Crystal; Space group; System; Theory; Remark; Result; measured
K₃Re₂OBr₁₀; I4/mmm; uniaxially strained by -1% along [001]; PBE; -; highest spin magnetic moment among all atomic sites 0.969 μB; -
manganese bromide; -; 2D sheet; LDA; not the ground state; ionisation energy 5.74 eV; -
SnSi₂Ge₃; Imm2; -2.4% (001) biaxial strain; PBE; -; "longest Sn bond length in the first coordination shell 2.649 Å; ε⊥ (normal to the (001) plane) 1.788 %"; -
Sn₄GeS₃Te₂; Cm; uniaxially strained by +3% along [010]; PET-MAD-S 1.6 (machine-learned potential); -; average volume per atom 27.8 Å^3/atom; -
NiAs-type NiBi; P63/mmc; +2% uniaxial strain along [0001], other dimensions held; PET-OMAD-S (machine-learned potential); -; softest optical mode frequency at q = 0 (negative if unstable) 92.01 cm^-1; -
MgCu₂O₄; I4₁/a; under an applied pressure of 1.5 GPa; PBE; -; volumetric strain -1.166 %; -
InGaSb2; Cm; -; PBEsol; -; E_rel (reference: Cm ordering, 58% unlike pairs) 10.53 meV per atom; -
B1 niobium monocarbide; -; under an applied pressure of 4.5 GPa; RPBE; -; "density of electronic states g(E) within roughly 0.2 eV on either side of the Fermi level 0.370 states/eV per atom; mean carrier speed at the Fermi energy 8.042 10⁵ m/s"; -
SrMn₂P₂O₁₀; Fddd; -; PBE+U; -; "cell parameter a 7.550 Å; cell length b 11.74 Å; unit cell dimension c 16.07 Å"; -
Sc₂Sn₂O₇; Fd3̄m; -; PBE; -; theoretical minimum vertical band gap 2.928 eV; -
alpha-tin; -; -; PBE; doubtful; density of electronic states g(E) within roughly 0.2 eV on either side of the Fermi level 0.057 states/eV per atom; -
W₃MoS₈; Imm2; -2% (010) biaxial strain; r2SCAN; -; orientationally averaged effective hole mass (harmonic average) 0.713 m_e; -
MgMn9Zn2O16; C2; -; PBE+U; -; magnetization M 0.18 μB per atom; -
vacancy-ordered double perovskite rubidium hexachlorotitanate; -; -; PBEsol; -; formation energy -1.88 eV atom⁻¹; formation enthalpy -1767 kJ/mol
NaFe2O3; P-3m1; +1.5% uniaxial strain along [1-100]; PBE; not the ground state; "highest spin magnetic moment among all atomic sites 3.639 μB; E(ε) − E(0) 1.254 meV per atom; stress along the uniaxial loading direction (positive for tension) 2.463 GPa"; -
HAsSe3; R-3; on the lattice of HAsS3; PBE+D3(BJ); -; density of electronic states g(E) within roughly 0.2 eV on either side of the Fermi level 0.416 states/eV per atom; -
Ni₃Ag₃Sn₂; Pm; -; PET-OMat-S (machine-learned potential); -; "polycrystalline shear modulus in the Voigt-Reuss-Hill approximation 28.63 GPa; aggregate Young's modulus Y (VRH) 78.35 GPa"; -
CsCl-type YRh; -; under an applied pressure of 4 GPa; PBEsol; -; average volume per atom 18.8 Å^3/atom; YRh (Pm-3m) at ambient pressure: volume 19.77 Å³/atom (diffraction)
TiW₂NbCo₈; P3m1; -; SevenNet-l3i5 (machine-learned potential); -; formation energy -0.23 eV atom⁻¹; -
GeSb₂S₄; -; 2D sheet; PBE; doubtful; electron affinity χ 6.00 eV; -
Ge₂SnZrO₆; Fm3̄m; -; PBEsol; doubtful; orientationally averaged effective hole mass (harmonic average) 1.536 m_e; -
cubic niobium nitride; -; under an applied pressure of 5 GPa; rev-vdW-DF2; doubtful; density of electronic states g(E) within roughly 0.2 eV on either side of the Fermi level 0.448 states/eV per atom; -
GdCu; Pm3̄m; -; PBE; -; "ρ 8.461 g/cm^3; mean NN distance 3.042 Å; cell parameter a 3.512 Å; average distance from the Gd site to its 8 nearest neighbors 3.042 Å"; a = 3.503 Å (CsCl type, X-ray diffraction)
ZrMo₂SnS₈; P2; -; rev-vdW-DF2; -; formation energy -0.84 eV atom⁻¹; -
BAl₃N₂P₂; Pm; -; PBE; -; electron band mass 0.37 m_e; -
MgCr₄S₈; R3m; uniaxially strained by +1.5% along [112̄0]; SevenNet-l3i5 (machine-learned potential); doubtful; "E(ε) − E(0) 0.908 meV per atom; stress along the uniaxial loading direction (positive for tension) 1.059 GPa"; -
Sc2Pt8GaSb; R3m; at 3 GPa; PBEsol; -; density of electronic states g(E) within roughly 0.4 eV on either side of the Fermi level 0.458 states/eV per atom; -
Ni₄GeSi; P6̄m2; under an applied pressure of 7.5 GPa; PBE; -; density of electronic states g(E) within roughly 0.2 eV on either side of the Fermi level 0.555 states/eV per atom; -
B2 MgLa; Pm3̄m; -; PBEsol; -; B0 37 GPa; -
LaNi₃; R3̄m; -; AM05; doubtful; density of electronic states g(E) within roughly 0.4 eV on either side of the Fermi level 0.829 states/eV per atom; -
CaPbTi₂O₅S; Amm2; under an applied pressure of 2.5 GPa; PBE; -; "cell parameter a 3.615 Å; cell length b 8.589 Å; unit cell dimension c 9.475 Å; ρ 5.137 g/cm^3; mean NN distance 2.021 Å; shortest bond length from Ti to its first coordination sphere 1.743 Å"; -
SnBrI; P3m1; keeping the PbBrI lattice; rev-vdW-DF2; -; B0 12 GPa; -